First-principles data

Crystal & Symmetry & System & Theory & Remark & Largest atomic spin magnetic moment [μ_B] & experiment \\
\hline
AcYTl$_2$Se$_4$ & P2/m, no. 10 & Hg dopant on a Tl site (site 1 of 2), sublattice concentration 1/8 & MVS & - & 0.375 & - \\
U2O2Te & I4/mmm & (101) surface, 11.1 Å film & DFT-PBEsol & - & 2.053 & - \\
CrAlF$_6$ & R$\bar{3}$, no. 148 & - & DFT-PBEsol & - & 2.502 & - \\
MnCaCl₆ & C2, No. 5 & isolated sheet, number of layers: 2 & DFT (LDA) & - & 3.084 & - \\
Hf2WIrO8 & Cmmm & - & BLYP & doubtful & 0.148 & - \\
Ca$_4$PrB$_3$O$_{10}$ & Cm, no. 8 & - & DFT-r2SCAN & - & 1.898 & - \\
MnHgSe$_2$ & P6$_3$/mmc, no. 194 & - & DFT-HSE06 & - & 3.728 & - \\
Rb$_2$IrF$_6$ & Fm$\bar{3}$m, no. 225 & - & DFT-HSE06 & - & 0.788 & - \\
gadolinium vanadate (GdVO$_4$) & I4$_1$/amd, no. 141 & (100) face, film 7.2 angstroms in thickness & DFT-PBEsol & - & 6.855 & - \\
Na$_5$RuO$_4$ & C2/m, no. 12 & - & SCAN+rVV10 & - & 2.223 & - \\
Ba$_6$PtS$_5$ & C2/m, no. 12 & P dopant on a S site (site 3 of 3), sublattice concentration 1/15 & DFT-r2SCAN & doubtful & 0.696 & - \\
orthorhombic CuGeO3 & Pmma & - & DFT (LDA) & not the ground state & 0.535 & - \\
BaOsCoO$_6$(11$\bar{2}$0) surface & P312, no. 149 & film 5.1 angstroms in thickness & DFT-PBEsol & - & 2.325 & - \\
Cs2RhF4Cl2 & I4/mmm & (100) surface, 13.8 Å film & HSE03 & - & 0.694 & - \\
LaBrI2 & - & Se substituting for Br in a sheet, 1 in 8 & SCAN+rVV10 & doubtful: differences from other cells or methods may come from unequal k-meshes, smearings or other settings & 0.486 & - \\
CdVO$_3$(100) surface & Pnma, no. 62 & film 7.1 angstroms in thickness & DFT-HSE06 & - & 0.782 & - \\
Co3TeO6 & R3 & - & HSE12s & not the ground state & 2.725 & ordered moment = 2.87 μB (for Co, 1.5 K, neutron powder diffraction) \\
BaV$_3$O$_8$ & P2$_1$/m, no. 11 & - & r2SCAN+D3(BJ) & - & 0.704 & - \\
HfCrRuAl(110) surface & F$\bar{4}$3m, no. 216 & film 19.8 angstroms in thickness & mBEEF & - & 3.573 & - \\
Rb$_2$ReI$_6$(111) surface & Fm$\bar{3}$m, no. 225 & film 13.0 angstroms in thickness & HSE12 & not the ground state & 2.465 & - \\
nickel orthosilicate spinel & - & - & DFT-HSE06 & - & 1.742 & Ni2SiO4 (Pnma): ordered moment = 2.08 μB (for Ni, 2 K, neutron powder diffraction) \\
KGdTe$_2$ & R$\bar{3}$m, no. 166 & - & TASK & - & 6.786 & - \\
gadolinium niobate (GdNbO$_4$) & I4$_1$/amd, no. 141 & - & DFT-PBEsol & - & 6.787 & - \\
β-RbCrCl$_3$(110) surface & - & film 12.0 angstroms in thickness & GAM & not the ground state & 3.796 & - \\
uranium nitride chloride (UNCl) & P4/nmm, no. 129 & (100) face, film 7.6 angstroms in thickness & DFT-PBEsol & - & 1.603 & - \\
In2BP3 & I-4m2 & Fe substituting for In, 1 in 10 & PBEsol0 & - & 1.794 & - \\
HfTi$_2$O$_6$ & P1, no. 1 & neutral O vacancy (site 3 of 6), 36 atoms per supercell & DFT-PBEsol & - & 0.354 & - \\
wolframite-type iron vanadate(001) surface & - & film 9.5 angstroms in thickness & PBEsol+U & not the ground state & 4.186 & - \\
Fe$_4$PtNi(110) surface & Pmmm, no. 47 & film 8.3 angstroms in thickness & DFT-PBEsol & - & 2.916 & - \\
FeBi$_2$F$_8$ & C2/m, no. 12 & - & DFT-r2SCAN & - & 3.531 & - \\
MnPtF$_6$(10$\bar{1}$0) surface & R$\bar{3}$, no. 148 & film 4.5 angstroms in thickness & DFT-HSE06 & not the ground state & 3.755 & - \\
KRuPb$_2$O$_6$(010) surface & P2$_1$/c, no. 14 & film 6.3 angstroms in thickness & DFT-r2SCAN & - & 0.668 & - \\